{"compound": "cubic CrPdNi4", "space_group": "F-43m", "method": "r2SCAN", "remark": "not the ground state", "net spin moment [μ_B/atom]": 1.05}
{"compound": "cubic ordered Mo0.75W0.25", "space_group": "Pm-3n", "system": "in the Ta3W lattice", "method": "LDA", "remark": "doubtful", "near-Fermi-level density of states (DOS, window half-width ≈ 0.2 eV) [states/eV per atom]": 0.571}
{"compound": "monoclinic AlB3PNAs2", "space_group": "Cm", "method": "M11-L", "near-Fermi-level density of states (DOS, window half-width ≈ 0.4 eV) [states/eV per atom]": 0.045}
{"compound": "Ta2MoC2Si", "space_group": "I4mm", "method": "PBEsol", "mean atomic volume [Å3/atom]": 13.2}
{"compound": "tetragonal Ta4AlSi", "space_group": "I422", "method": "PET-MAD-S 1.6 (machine-learned potential)", "mean atomic volume [Å3/atom]": 16.5}
{"compound": "Fr2NaGaCl5F", "space_group": "I4mm", "system": "+3.6% shear strain between [110] and [001]", "method": "r2SCAN", "remark": "without LO-TO splitting", "highest Γ-point phonon frequency [cm^-1]": 453}
{"compound": "tetragonal Sc2RuPd", "space_group": "P4/mmm", "method": "SevenNet-0 (machine-learned potential)", "ΔEf [eV per atom]": -0.83}
{"compound": "RbCdIrI2Br2Cl2", "space_group": "P1", "method": "PET-MAD-S 1.6 (machine-learned potential)", "ΔEf [eV per atom]": -1.08}
{"compound": "trigonal caesium zirconium chloride (Cs2ZrCl6)", "space_group": "P-3m1", "system": "uniaxially strained by +1.5% along [1-100], zero transverse strain", "method": "HSE12+SOC", "calculated minimum direct band gap [eV]": 5.514, "E(ε) − E(0) [meV per atom]": 0.515, "tension-positive uniaxial stress [GPa]": 0.326, "measured": "Cs2ZrCl6 (Fm-3m): optical gap 4.77 eV (nanostructure, UV-visible absorption onset)"}
{"compound": "Al4PAs2Sb", "space_group": "Pmm2", "method": "PBEsol", "mean atomic volume [Å3/atom]": 23.6}
{"compound": "Hf3Ru6InGa2", "space_group": "Immm", "method": "MACE-MPA-0 (machine-learned potential)", "Hill shear modulus [GPa]": 102.0, "Hill-averaged Young's modulus [GPa]": 261.9, "largest normal-mode wavenumber at the simulation cell's Brillouin-zone center [cm^-1]": 223.0, "ΔE_mix vs. Fm-3m HfRu2In and Fm-3m HfRu2Ga [meV per atom]": 9.929, "VRH Poisson's ratio": 0.284, "isotropic aggregate VP [km/s]": 5.268}
{"compound": "trigonal ordered NbS1.25Se0.75", "space_group": "P3m1", "method": "rVV10", "ρ [g cm⁻³]": 5.010, "mean nearest-neighbour (NN) spacing [Å]": 2.549, "lattice parameter along the a axis [Å]": 3.423, "c-axis length [Å]": 25.12, "average of the 6 shortest interatomic distances from the Nb site [Å]": 2.556}
{"compound": "orthorhombic NbMoSi", "space_group": "Fmmm", "method": "r2SCAN", "ρ [g cm⁻³]": 7.850, "mean nearest-neighbour (NN) spacing [Å]": 2.570, "lattice parameter along the a axis [Å]": 5.042, "cell length b [Å]": 8.435, "c-axis length [Å]": 8.632, "average of the 15 shortest interatomic distances from the Nb site [Å]": 2.970}
{"compound": "triclinic Mo2O2IBr3", "space_group": "P1", "method": "HSE06", "spin polarization near the Fermi level [%]": 21.84}
{"compound": "trigonal In2AlP3", "space_group": "P-3m1", "system": "(0001) biaxial strain, ε = -3%", "method": "r2SCAN", "lattice strain perpendicular to the (0001) planes [%]": 2.706}
{"compound": "Ca2PtNi3", "space_group": "R-3m", "method": "r2SCAN", "bulk resistivity at room temperature [micro-ohm cm]": 23.4}